Computed values

DFT-r2SCAN gives 193Ir Mössbauer spectroscopy of Y₃Rh₂Ir in P3̄m1, #164 an Ir isomer shift relative to Ir metal of 1.77 mm/s.

r²SCAN+U predicts that SrLa₂Mn₃O₉ in P3̄c1, #165 has a maximum ρλ over the transport axes of 60.4 ×10⁻¹⁶ Ω m² and a spin polarisation of the current of 100 %.

DFT-r2SCAN gives TiTaWRh in P4mm, #99 a spectral width of the hyperbolic regime of 0.00 eV and an average interband ε₂ between 800 and 2500 nm of 54.

DFT-r2SCAN gives lanthanum calcium oxyborate in Cm, #8 a conduction-band density-of-states effective mass of 1.0 m_e, an effective density of states at the conduction band edge at 300 K of 2.7e+19 cm^-3, a ΔE to next CB of 0.31 eV, a m_h of 2.4 m_e, a density of states effective mass of holes of 2.5 m_e and an effective density of states for holes at T = 300 K of 9.9e+19 cm^-3.

r²SCAN+rVV10 gives C₁₂H₆KN₄O₂S in P2₁/m, #11 a density of 1.81 g cm⁻³.

DFT-r2SCAN gives MnRhTiSe₄ in Cm, #8 an occupation n_4p per Se atom of 4.6 and a mean energy of the filled selenium 4p states measured from the Fermi level of -4.05 eV.

r²SCAN+rVV10 shifted to the HSE06 gap gives C₁₀H₇Br₅O in P1̄, #2 a refractive index in the long-wavelength limit of 1.86, a high-frequency dielectric constant of 3.45, an index of refraction n for 589 nm light of 1.91, a long-wavelength birefringence of 0.299, a birefringence (λ = 589 nm) of 0.346 and a V_d of 22.

DFT-HSE06 predicts that Rb₂USi₃O₉ in P6₃/m, #176 has a calculated E_gap of 3.55 eV.

r²SCAN+U predicts that In3UCl7 in Cm has an E_above_hull of 61 meV atom⁻¹ and a density of 3.91 g cm⁻³.

r²SCAN shifted to the HSE06 gap predicts that NaMgRhF6 in P-31c has a refractive index in the long-wavelength limit of 1.51, a high-frequency dielectric constant of 2.29, an index of refraction n for 589 nm light of 1.53, a long-wavelength birefringence of 0.045, a birefringence (λ = 589 nm) of 0.048 and a V_d of 56.

DFT-r2SCAN gives MgAu12Al6 in R-3 a maximum ρλ over the transport axes of 19.4 ×10⁻¹⁶ Ω m².

DFT-r2SCAN predicts that ScZr₂In in I4/mmm, #139 has a reflectivity for light of wavelength 450 nm of 57 %, a reflectivity for light of wavelength 550 nm of 55 %, a reflectivity for light of wavelength 633 nm of 60 % and a reflectivity for light of wavelength 650 nm of 60 %.

r²SCAN+rVV10 predicts that Rb₃Pb₂Br₃Cl₄ in Imm2, #44 has a conduction-band density-of-states effective mass of 1.1 m_e, an effective density of states at the conduction band edge at 300 K of 2.9e+19 cm^-3, a ΔE to next CB of 0.22 eV, a m_h of 0.46 m_e, a density of states effective mass of holes of 1.0 m_e and an effective density of states for holes at T = 300 K of 2.5e+19 cm^-3.

DFT-r2SCAN gives SrAgZnF₆ in C2/c, #15 an average silver spin moment with its induced spin polarisation included of 1 μ_B.

r²SCAN+rVV10 gives C8H5BrO4 in P-1 a conduction-band effective mass of 4.00 m_e.

DFT-r2SCAN predicts that Sr₂Cu₂In in Cmmm, #65 has an optical dielectric constant (real part, 633 nm) of -7.7 and an imaginary part of the dielectric function at 633 nm of 7.6.

DFT-r2SCAN gives Au4Si in C2221 a C11 of 113 GPa, a C12 of 101 GPa, a C13 of 93.7 GPa, a C22 of 224 GPa, a C23 of 119 GPa and a C33 of 222 GPa.

DFT-r2SCAN gives CaScMg₂Pd₄ in R3̄m, #166 an ε″ (interband, 3 eV) of 6.2 and an ε″ (interband, 5 eV) of 6.1.

DFT-r2SCAN gives CaZn in Pnma, #62 an occupation n_3d per Zn atom of 10 and a mean energy of the filled zinc 3d states measured from the Fermi level of -7.35 eV.

r²SCAN+rVV10 predicts that La2AuSe in Cmcm has a NN La–Se separation of 3.02 angstrom and a NN La–Au separation of 3.09 angstrom.

DFT-r2SCAN predicts that Y₂CP in P1, #1 has an enthalpy of formation of -1.09 eV per atom.

DFT-r2SCAN predicts that TiFeGa₂ in P4/mmm, #123 has a CIELAB lightness of 74, a CIE 1976 a* coordinate of 4, a color parameter b* of 3 and a C*_ab of 5.

r²SCAN+rVV10 gives AgGaIBr₃ in P1, #1 a conduction-band density-of-states effective mass of 0.41 m_e, an effective density of states at the conduction band edge at 300 K of 6.7e+18 cm^-3, a ΔE to next CB of 1.52 eV, a m_h of 1.9 m_e, a density of states effective mass of holes of 4.7 m_e and an effective density of states for holes at T = 300 K of 2.6e+20 cm^-3.

In experiments on Zr2CS (211 MAX phase, hexagonal, P63/mmc), the band gap is 0 eV (metallic, no gap). DFT-r2SCAN gives zirconium carbosulfide in R3m, #160 a calculated E_gap of 0.00 eV.